Computed values

When Mg substituting for In in LaPdIn4Ga2 (P4/mmm) (1 in 16) is calculated with r2SCAN+SOC (remark: doubtful: it includes the strain energy of another functional's geometry), the ΔE_sub is -0.35 eV. When a (001)-oriented surface of orthorhombic Ga2CuBa (Cmcm, no. 63) (10.6 Å film) is calculated with hybrid DFT (HSE06) (remark: doubtful), the DOS within ~0.2 eV of E_F is 0.418 states/eV per atom. We ran r2SCAN+D3(BJ) on Br on the B site in tetragonal Nb3B2 (P4/mbm, no. 127) (1 in 12) and found that its ΔE_sub is 4.11 eV. We ran HSE03 on tetragonal Co2LaBaO5 (P4/mmm, no. 123) and found that its DOS within ~0.4 eV of E_F is 0.064 states/eV per atom, its spin polarization near the Fermi level is 4.43 % and its maximum site-projected spin moment is 2.835 μ_B. We ran DFT (PBEsol) on a (100)-oriented surface of tetragonal Ta2TiSi2 (P4/mbm, no. 127) (13.2 Å film) and found that its DOS within ~0.2 eV of E_F is 0.619 states/eV per atom. We ran HISS on rhombohedral HfGe4SiN8 (R3m, no. 160) and found that its computed largest gap near E_F is 3.386 eV and its computed gap between the highest occupied and lowest unoccupied levels is 3.386 eV. When Ga on the In site in cubic InCu4Pd (F-43m, no. 216) (1 in 4) is calculated with r2SCAN+SOC, the ΔE_sub is 0.44 eV. We ran TM on beta′-Mg9Si5 and found that its DOS within ~0.4 eV of E_F is 0.116 states/eV per atom. We ran r2SCAN+rVV10 on a (100)-oriented surface of monoclinic Ni6Pt2Fe (C2/m, no. 12) (7.7 Å film) and found that its magnetic moment is 0.98 μB per atom. When the (100) surface of Ga5Al7 (C2/m) (6.6 Å film) is calculated with r2SCAN+D4+SOC (remark: doubtful), the DOS within ~0.2 eV of E_F is 0.447 states/eV per atom. When orthorhombic WLa2N4 (Fddd, no. 70) is calculated with rev-vdW-DF2 (remark: doubtful: it includes the strain energy of another functional's geometry), the E_form is -1.40 eV/atom. When K on the Sr site in tetragonal AgPdSr2 (P4/mmm, no. 123) (1 in 16) is calculated with hybrid DFT (HSE06), the ΔE_sub is 0.91 eV. When a neutral vacancy on the Ni sublattice in tetragonal NiLaCa2Sr (P4/mmm, no. 123) (30-atom cell, from the pure elements) is calculated with hybrid DFT (HSE06) (remark: doubtful: it includes the strain energy of another functional's geometry), the defect formation energy is 0.52 eV. We ran HISS on In substituting for Mg (10-fold site) in SrMg5Zn2 (Immm) (1 in 15) and found that its DOS within ~0.4 eV of E_F is 0.393 states/eV per atom. When MoTe2 (P63/mmc) is measured, the electron affinity is 4.14 eV (film, 5.6 nm, UPS valence edge combined with the Tauc gap). We ran DFT (LDA) on a freestanding sheet of hexagonal MoTe2 (P-6m2, no. 187) (2 layers) and found that its electron affinity (EA) is 4.11 eV. When a (010)-oriented surface of orthorhombic Pd5Rh (Cmmm, no. 65) (11.6 Å film) is calculated with rMS-RPBEl (remark: doubtful: it includes the strain energy of another functional's geometry), the γ_surf is 1.61 J/m^2. When a (110)-oriented surface of tetragonal ZnRh5Mg4 (P4/mmm, no. 123) (6.5 Å film) is calculated with DFT (PBEsol), the electron work function is 4.48 eV. When a neutral Mn-on-Bi antisite (site 2 of 2) in rhombohedral Bi2MnGeS6 (R3, no. 146) (30-atom cell) is calculated with rMS-RPBEl (remark: not the ground state; doubtful: the moment doesn't fit the electron count, so bands are partly filled on this k-mesh), the total spin magnetic moment of the cell is 15.12 μ_B and the maximum site-projected spin moment is 4.265 μ_B. When the (010) surface of Au8Ag3Al2 (Cmmm) (14.9 Å film) is calculated with DFT (PBEsol) (remark: doubtful), the DOS within ~0.2 eV of E_F is 0.265 states/eV per atom. When a neutral vacancy on the Co sublattice (site 2 of 2) in hexagonal AlCo6Ta (P-6m2, no. 187) (24-atom cell) is calculated with DFT (r2SCAN), the DOS within ~0.4 eV of E_F is 0.832 states/eV per atom, the spin polarization near the Fermi level is -54.48 %, the total spin magnetic moment of the cell is 20.35 μ_B and the maximum site-projected spin moment is 1.711 μ_B. We ran hybrid DFT (HSE06) on Pb on the Sn site in orthorhombic SnCdCu2S2Se2 (Fmm2, no. 42) (1 in 4) (remark: doubtful) and found that its computed largest gap near E_F is 0.639 eV. When Ta on the Nb site in monoclinic VNbSb4 (Cm, no. 8) (1 in 6) is calculated with optB88-vdW (remark: doubtful: it includes the strain energy of another functional's geometry), the ΔE_sub is 0.41 eV. When tetragonal Ga5AgMg4 (P4/mmm, no. 123) is calculated with DFT (r2SCAN), the mean atomic volume is 18.0 Å3/atom. We ran hybrid DFT (HSE06) on rhombohedral MoK3O3F3 (R3, no. 146) and found that its lattice constant a is 6.249 Å and its c is 15.49 Å. We ran HISS on tetragonal SnMg2SiN4 (I-4, no. 82) (under -1.5% of biaxial strain in the (001) plane) and found that its computed largest gap near E_F is 4.509 eV and its computed gap between the highest occupied and lowest unoccupied levels is 4.509 eV. When I on the Te site (site 1 of 2) in tetragonal Sc4AsTe3 (I4/mmm, no. 139) (1 in 12) is calculated with DFT (r2SCAN), the ΔE_sub is 1.19 eV. When Hf on the Ta site (next to 4 Nb and 4 Ta) in tetragonal Nb2Ta3 (I4/mmm, no. 139) (1 in 15) is calculated with DFT (r2SCAN), the lattice constant a is 3.318 Å, the c is 16.50 Å, the average bond length at the dopant site (8 nearest neighbors) is 2.920 Å and the volume change per atom is 0.777 %. We ran DFT (r2SCAN) on triclinic Ca2Na4Ge2ICl11 (P1, no. 1) (middle pair) and found that its E(pair) − E(isolated defects) is -0.039 eV. When a (11-20)-oriented surface of trigonal RuKTeO6 (P312, no. 149) (7.8 Å film) is calculated with DFT (PBEsol) (remark: not the ground state), the magnetic moment is 0.12 μB per atom. We ran hybrid DFT (HSE06) on a (100)-oriented surface of monoclinic InYSe3 (P21/m, no. 11) (20.9 Å film) and found that its computed bandgap is 2.48 eV. When a neutral vacancy on the Pt sublattice in hexagonal PtLaAs (P63/mmc, no. 194) (24-atom cell, from the pure elements) is calculated with MACE-MPA-0 (machine-learned potential), the defect formation energy is 1.39 eV. We ran DFT (PBEsol) on a film, in (100) orientation, of NiCoIr2 (about 7 Å thick) and found that its electron work function is 5.32 eV.